First-principles data

Formula; Space group; Case; Method; Remark; Result; expt.
hollandite TiO2; I4/m; -; HSE06; -; calculated band gap 4.21 eV; TiO2 (phase not stated): band gap 3.2 eV (pure)
orthorhombic CaPb₂Te₃; Immm; -; PET-OMat-S (machine-learned potential); -; "shear modulus (Hill average) 20.59 GPa; Young's modulus (Hill average) 52.37 GPa; Poisson's ratio (Hill average) 0.272; longitudinal speed of sound in a polycrystal 3.136 km/s; transverse speed of sound in a polycrystal 1.756 km/s; elastic Debye temperature 178.4 K"; -
tetragonal ordered Ta₄Al₀.₅Ga₀.₅Ge; P422; -; PET-OMat-S (machine-learned potential); -; "transverse speed of sound in a polycrystal 2.605 km/s; elastic Debye temperature 335.9 K"; -
orthorhombic ordered Cs₀.₂₅Rb₀.₅Li₀.₂₅F; Imm2; -; HSE06; without LO-TO splitting; highest zone-center phonon frequency 360 cm-1; -
delafossite LaCuO2; R-3m; -; revPBE0; -; volume 18.3 Å³/atom; volume 18.10 Å³/atom (diffraction)
hexagonal AgF₂H; P6₃/mmc; +4.5% [11̄00]/[0001] shear strain; r2SCAN; -; "mean distance to the nearest neighbour 1.465 Å; shortest distance from H to its first shell of neighbours 1.135 Å; longest distance from H to its first shell of neighbours 1.135 Å"; -
monoclinic ordered CdGeP₁.₅Sb₀.₅; C2; -; r2SCAN; -; lowest optical phonon at the zone centre (negative if imaginary) 54.08 cm⁻¹; -
orthorhombic AsF₃ (arsenic trifluoride); Pna2₁; pressurized to 4.5 GPa; PBEsol+D3; -; volume 12.0 Å³/atom; -